Computed values

According to HLE16, a (100) slab of Ca4GeS5 (I4) (d_slab = 4.4 Å) has an electron affinity of 3.69 eV. According to HSE06, a (11-20) slab of ordered In0.2Ga0.8P (R3m) (d_slab = 5.9 Å) has an electron affinity of 4.72 eV. According to HISS, the (110) surface of NaMnSi2O6 (C2/c) (12.6 Å film) has an electron affinity of 4.43 eV. According to r2SCAN, a (311) slab of gray tin (tin) (H-capped slab of thickness 9.9 Å) has an electron affinity of 3.97 eV. At the optB88-vdW level, a two-dimensional structure of LuSbI6 (C2) (1-layer-thick film) shows an electron affinity of 3.63 eV. According to r2SCAN+rVV10, a sheet of NiBi2F8 (C2/m) (1 layer) (remark: not the ground state) has an electron affinity of 5.00 eV. According to PBEsol, a (001) slab of Al2VO5 (Cmcm) (d_slab = 9.6 Å) has an electron affinity of 4.54 eV. According to BEEF-vdW, a (010) slab of ordered In0.2Ga0.8As (Cm) (d_slab = 8.1 Å) has an electron affinity of 4.08 eV. At the r2SCAN level, a (100) slab of Li3NbO4 (lithium orthoniobate) (I4/mmm) (d_slab = 10.2 Å) shows an electron affinity of 4.54 eV. At the HISS level, the (010) surface of ScAsTe (Pnma) (7.8 Å film) shows an electron affinity of 4.17 eV. At the HSE06 level, the (110) surface of Sr2P2O7 (C2/m) (11.4 Å film) shows an electron affinity of 0.89 eV. At the HSE12 level, a two-dimensional structure of BiSeI (bismuth selenoiodide) (P21/m) (2 ML) shows an electron affinity of 4.42 eV. Experimentally, BiSeI (Pnma) has an electron affinity of 4.1 eV (film, UPS ionisation energy minus the measured optical gap). According to LDA, a (100) slab of monoclinic hafnia (d_slab = 5.0 Å) has an electron affinity of 4.09 eV. In experiments on HfO2 (phase not stated), the electron affinity is 2.5 eV. At the TASK level, a two-dimensional structure of HgI2 (mercuric iodide) (I41/amd) (2 ML) shows an electron affinity of 4.24 eV. According to HSE06, the (010) surface of Li2ZrO3 (Cmmm) (9.5 Å film) has an electron affinity of 1.66 eV. According to HSE06, a (010) slab of AgCoF4 (Cmmm) (d_slab = 14.5 Å) (remark: not the ground state) has an electron affinity of 5.92 eV. At the LDA level, a two-dimensional structure of CuTeSeCl (P21/c) (2 ML) shows an electron affinity of 4.36 eV. According to HISS, a (110) slab of Tl2Cu2SnSe4 (Fmm2) (d_slab = 4.0 Å) has an electron affinity of 4.07 eV. According to PBEsol, a (101) slab of Cd2GeSe4 (I-42m) (d_slab = 5.2 Å) has an electron affinity of 3.84 eV. According to HSE06, a sheet of SiC has an electron affinity of 2.10 eV. According to HSE06, a (10-10) slab of In2Ga4As3Sb3 (P31m) (d_slab = 12.7 Å) has an electron affinity of 3.80 eV. At the r2SCAN+rVV10 level, the (11-20) surface of BiSF (P63mc) (8.1 Å film) shows an electron affinity of 3.52 eV. At the optB86b-vdW level, a two-dimensional structure of Y2CI2 (P-3m1) (2 ML) shows an electron affinity of 4.76 eV. At the r2SCAN+D3(BJ) level, a (11-20) slab of hexagonal delafossite YCuO2 (d_slab = 8.8 Å) shows an electron affinity of 1.58 eV.